YFe4B4 (P42/n, #86) was studied in GGA-PBE, where its calculated E_CBM − E_VBM over the mesh k-points only (may exceed the true E_g, taken as 0 if below 0.1 eV) equals 0.00 eV.
Within DFT-LDA, platinum disulphide (P-3m1, #164) is found to have a frequency of the lowest Γ-point optical mode (negative values denote imaginary frequencies) of 298.2 1/cm.
hexagonal lanthanum sesquioxide (P-3m1, #164) (-0.8% (0001) biaxial strain) was studied in GGA-PBE, where its frequency of the lowest Γ-point optical mode (negative values denote imaginary frequencies) equals 98.66 1/cm.
KNaPbN2 (P-4m2, #115) was studied in GGA-PBEsol, where its calculated E_g equals 0.0 eV.
Within GGA-PBE, Cu4HfSnO8 (P2/m, #10) (at the lattice parameters of Cd4HfSnO8) is found to have an average nearest-neighbor distance ⟨d_NN⟩ of 1.912 Å and an average of the 6 shortest interatomic distances from the Cu site of 2.408 Å.
Within AM05, Cs2RbBiF6 (Fm-3m, #225) is found to have an electron effective mass m* of 1.20 m_0.
tetragonal PbVO3 (+0.75% (001) biaxial strain) was studied in r²SCAN, where its largest local spin magnetic moment μ_spin equals 0.987 Bohr magnetons, its total energy per atom referenced to zero strain equals 0.864 meV per atom and its avg. in-plane stress (+ = tension) equals 1.311 GPa.
Within DFT-LDA, PtNi3Si4 (Pm) (+1% biaxial strain in the (001) plane, other dimensions held) is found to have a DOS within ~0.2 eV of E_F of 0.289 states/eV per atom.
FePtMn2 (F-43m) was studied in GGA-PBEsol, where its volume equals 13 Å3/atom.
simple cubic elemental antimony was studied in PBE+SOC, where its DOS within ~0.2 eV of E_F equals 0.499 states/eV per atom and its ⟨v_F⟩ equals 15.24 10⁵ m/s.
Within GGA-PBE, HfC (P63mc) (-1% biaxial strain in the (0001) plane) is found to have a lattice parameter a of 3.627 Å, a unit-cell edge length c of 11.02 Å, a calculated density of 10.07 g/cm3, an average nearest-neighbor distance ⟨d_NN⟩ of 2.159 Å, a smallest first-neighbour distance of carbon of 2.143 Å and a first-shell C bond distance (max.) of 2.200 Å. Experiment gives unstrained HfC (cubic, Fm-3m) a density of 12.7 g/cm³.
MgO (Fm-3m) (+0.75% uniaxial strain along [110]) was studied in GGA-PBE (remark: without LO-TO splitting), where its highest-frequency Γ mode without LO–TO splitting equals 381 1/cm. Experiment gives unstrained MgO (rocksalt, Fm-3m) a highest zone-centre phonon of 396.5 cm⁻¹ (single crystal, 295 K, infrared reflectance).